Q: What does r2SCAN give for ZrTaC2 (P4/mmm)?
A: The resistivity from phonons at 300 K (in the basal plane) is 23.04 μΩ cm, the resistivity from phonons at 300 K (along c) is 16.89 μΩ cm, the electron-phonon coupling constant λ is 0.707 and the electrons' mean free path at 300 K is 5.397 nm.

Experiment gives unstrained GaN (P63mc) a band gap of 3.39 eV (300 K).
Task: estimate the HSE06@PBE result for wurtzite GaN (P63mc) (+0.75% biaxial strain in the (0001) plane).
Answer: computed band gap 3.12 eV

Q: What does PBEsol give for tetragonal CuInTe2 (copper indium telluride) (I-42d) (remark: without LO-TO splitting)?
A: The highest zone-center phonon frequency is 180 cm-1.

Task: estimate the GW (G0W0 from PBE) result for perovskite potassium magnesium fluoride (Pm-3m) (at 9 GPa).
Answer: computed smallest direct gap 12.55 eV

Q: What does r2SCAN give for rock-salt tantalum carbide (Fm-3m)?
A: The density of states within about 0.2 eV of the Fermi level is 0.304 states/eV per atom and the mean Fermi velocity is 9.961 10⁵ m/s.

Task: estimate the PBE result for hcp osmium.
Answer: resistivity times mean free path, ρλ (in the basal plane) 6.511 10⁻¹⁶ Ω m² and resistivity times mean free path, ρλ (along c) 4.371 10⁻¹⁶ Ω m²

Experimentally, TaB2 (P6/mmm) has a volume of 8.98 Å³/atom (diffraction).
Task: estimate the PBE+rVV10L result for AlB2-type tantalum diboride.
Answer: volume 9.2 Å³/atom

Measurements on MgZn2O3 (alloy, P63mc) find a band gap of 3.99 eV (film, optical transmission).
Q: What does B3LYP give for MgZn2O3 (I-4m2) (+3% uniaxial strain along [001])?
A: The computed smallest direct gap is 3.540 eV.